DFT results

r2SCAN run on lanthanum scandium sulfide (LaScS2) in No. 123, on the lattice of LaYS2 finished: mean distance to the nearest neighbour = 2.858 Å, mean distance from the Sc site to its 6 nearest neighbours = 2.862 Å
optB86b-vdW run on silver nickel vanadium sulfide (AgNi2VS4) in No. 111, +2.4% uniaxial strain along [110], other dimensions held finished: net moment = 0.2 μB/atom
PBEsol run on TiSi3C4 in No. 156, +0.8% uniaxial strain along [0001] (remark: without LO-TO splitting) finished: top optical phonon = 843 cm-1
PBEsol run on barium copper oxide (BaCu3O4) in No. 65, +3% uniaxial strain along [001] finished: volume = 15 Å³/atom; vs measured: unstrained BaCu3O4 (Cmmm): volume 14.97 Å³/atom (diffraction)
PET-OMat-S (machine-learned potential) run on calcium platinum silicide (CaPt3Si) in No. 107 finished: lowest optical phonon at the zone centre (negative if imaginary) = 89.05 cm⁻¹
r2SCAN run on CdHOBr in No. 186 finished: lowest optical phonon at the zone centre (negative if imaginary) = 30.99 cm⁻¹, mean electronic relative permittivity = 3.784, long-wavelength refractive index (mean over directions) = 1.945, birefringence (extraordinary less ordinary index) = -0.076
PET-MAD-S 1.6 (machine-learned potential) run on zinc blende ZnS, -2% biaxial strain in the (111) plane finished: mean lattice thermal conductivity at 300 K = 47.23 W/(m K), lattice thermal conductivity across the c axis at 300 K = 44.17 W/(m K), lattice thermal conductivity along the c axis at 300 K = 53.33 W/(m K), mean lattice thermal conductivity at 300 K with a single isotope of each element = 56.08 W/(m K); vs measured: ZnS (cubic, F-43m): thermal conductivity 27 W/(m K) (single crystal, undoped); unstrained ZnS (F-43m): thermal conductivity 27 W/(m K) (300 K); unstrained ZnS (zincblende, F-43m): thermal conductivity 0.26 W/(cm K) (300 K)
r2SCAN run on SrCo2Pb2 intermetallic in No. 139, on the lattice of SrCo2Sn2 (remark: without LO-TO splitting) finished: top optical phonon = 235 cm-1
r²SCAN+D3(BJ)-ATM run on ordered TlGaSe1.5Te0.5 in No. 160, +2.4% biaxial strain in the (0001) plane, other dimensions held finished: energy relative to the unstrained cell = 8.917 meV/atom, mean in-plane stress, positive in tension = 1.919 GPa
HSE06 run on ScTiO in P4/nmm finished: volume = 13 Å³/atom
HSE06 run on pyrophanite (TiMnO3) finished: theoretical band gap = 3.7 eV
HSE06 run on ZnLuAsO in No. 129 finished: theoretical smallest direct gap = 1.776 eV
rVV10 run on ordered LaTe0.25Se0.75At in No. 8 (remark: without LO-TO splitting) finished: top optical phonon = 169 cm-1
r2SCAN run on V2Nb2CN3 in No. 10 finished: energy of formation = -1.1 eV/atom
PBEsol run on sodium calcium lead bromide (Na2CaPbBr6) in No. 146 finished: shear modulus (Hill average) = 7.29 GPa, Young's modulus (Hill average) = 19.63 GPa, elastic constant C11 = 29.83 GPa, elastic constant C12 = 16.78 GPa, elastic constant C13 = 17.34 GPa
GAM run on magnesium zinc silicide (MgZnSi) in No. 216 finished: theoretical band gap = 0.0 eV
rev-vdW-DF2 run on Ru2LuGeSi in No. 42 finished: density of states within about 0.4 eV of the Fermi level = 0.505 states/eV per atom
PBEsol run on CaHfIr2Al intermetallic in No. 119 finished: bulk modulus = 131 GPa
revTPSS run on rock salt HfC, +0.5% uniaxial strain along [110] finished: volume = 12 Å³/atom
HSE06 run on YScZn2 intermetallic in No. 225 finished: volume = 21 Å³/atom
HISS+SOC run on BaGa2O4 in I41/a (remark: without LO-TO splitting) finished: top optical phonon = 714 cm-1
DSH run on strontium tungsten oxide (Sr2WO5) in No. 15, -2.4% biaxial strain in the (001) plane finished: theoretical band gap = 5.2 eV; vs measured: unstrained Sr2WO5 (Pna21): band gap 4.0 eV (powder, UV-vis diffuse reflectance)
r²SCAN+rVV10 run on WRhNi4 in F-43m finished: energy of formation = 0.0 eV/atom
PBEsol run on BiSb3O8 in No. 5, +1% biaxial strain in the (001) plane (remark: without LO-TO splitting) finished: top optical phonon = 736 cm-1
LC-ωPBE+SOC run on rubidium magnesium antimonide (RbMg4Sb3) in No. 123, at 2 GPa finished: theoretical smallest direct gap = 5.089 eV
r2SCAN run on BeCN2 in No. 119 (remark: doubtful) finished: hole mass (harmonic mean over directions) = 0.759 m_e
r2SCAN run on CdZn3Se4 in P-4m2, -0.75% biaxial strain in the (110) plane finished: energy relative to the unstrained cell = 0.602 meV/atom, mean in-plane stress, positive in tension = -0.538 GPa
PBEsol+D3(BJ) run on ordered InP0.6As0.4 in No. 119 (remark: doubtful: the gap is so narrow that the bands may be inverted) finished: hole mass (harmonic mean over directions) = 0.051 m_e
SCAN+rVV10 run on LuSb2O4Cl in No. 123 finished: mean electron mass = 0.27 m_e
r²SCAN+SOC run on rubidium tin phosphide (Rb4SnP2) in No. 166 finished: volume = 41 Å³/atom
PBEsol run on TiCrNiAl intermetallic in No. 216 finished: density of states within about 0.2 eV of the Fermi level = 1.470 states/eV per atom, mean Fermi velocity = 1.261 10⁵ m/s, spin polarisation near the Fermi level = -78.77 %, shear modulus (Hill average) = 55.33 GPa, Young's modulus (Hill average) = 149.5 GPa, elastic constant C11 = 204.6 GPa
HSE06 run on potassium thallium sulfide (KTlS) in No. 11 finished: theoretical band gap = 2.2 eV